At the HSE level, Pb2TiGeO6 in #107 shows a mean atomic volume of 13.2 Å³/atom.
At the r²SCAN+rVV10 level, BaPt2In2 in I4/mmm shows a mean atomic volume of 23.9 Å³/atom.
According to r²SCAN, C15b Laves phase MgCu4Sn has a mean atomic volume of 14.2 Å³/atom.
According to r²SCAN, NbNiP in Pnma has a mean atomic volume of 12.9 Å³/atom.
At the r²SCAN+rVV10 level, Na2WO4 in #60 shows a mean atomic volume of 12.6 Å³/atom. In the lab, Na2WO4 (Fd-3m) shows a volume of 13.59 Å³/atom (298 K, diffraction).
At the r²SCAN level, B2 ScMg in #221 shows a mean atomic volume of 23.2 Å³/atom.
At the r²SCAN level, Lu(BF4)F2 in P-4m2 shows a mean atomic volume of 14.3 Å³/atom.
At the r²SCAN level, LaHSe in #194 shows a mean atomic volume of 19.8 Å³/atom.
According to r²SCAN+rVV10, CaPb2P2 in #194 has a mean atomic volume of 29.5 Å³/atom.
According to r²SCAN, SrCd2Ga2 in #139 has a mean atomic volume of 23.4 Å³/atom.
According to r²SCAN, LiLuO2 in #141 has a mean atomic volume of 11.8 Å³/atom.
At the r²SCAN+rVV10 level, Pd3AuTl2Se in #139 shows a mean atomic volume of 19.6 Å³/atom.
According to r²SCAN, Na3In(PO4)2 in #14 has a mean atomic volume of 11.8 Å³/atom. Experimentally, it has a volume of 11.91 Å³/atom (293 K, diffraction).
At the r²SCAN level, ZrNbTlC in #164 shows a mean atomic volume of 17.3 Å³/atom.
According to r²SCAN, MgNi2Be4 in I4/mmm has a mean atomic volume of 10.1 Å³/atom.
According to r²SCAN, Mg3Pd4Pb in #229 has a mean atomic volume of 16.8 Å³/atom.
At the r²SCAN level, Zr5AlPb3 in #193 shows a mean atomic volume of 22.3 Å³/atom.
At the r²SCAN level, BaGaSbO in #63 shows a mean atomic volume of 24.1 Å³/atom.
At the r²SCAN+rVV10 level, RbBr3 in #166 shows a mean atomic volume of 33.3 Å³/atom.
According to HSE, CaSnO3 in #148 has a mean atomic volume of 13.3 Å³/atom. Experiment gives CaSnO3 (R-3) a volume of 13.29 Å³/atom (diffraction).
According to r²SCAN, AlB4O6N in #186 has a mean atomic volume of 7.5 Å³/atom.
According to r²SCAN, CaMn2Bi2 in #164 has a mean atomic volume of 28.2 Å³/atom.
At the GGA-PBE level, LiNbB4 in Immm shows a mean atomic volume of 9.0 Å³/atom.
At the r²SCAN level, Tl2O in R-3m shows a mean atomic volume of 23.9 Å³/atom. In the lab, Tl2O (R-3m) shows a volume of 22.51 Å³/atom (diffraction).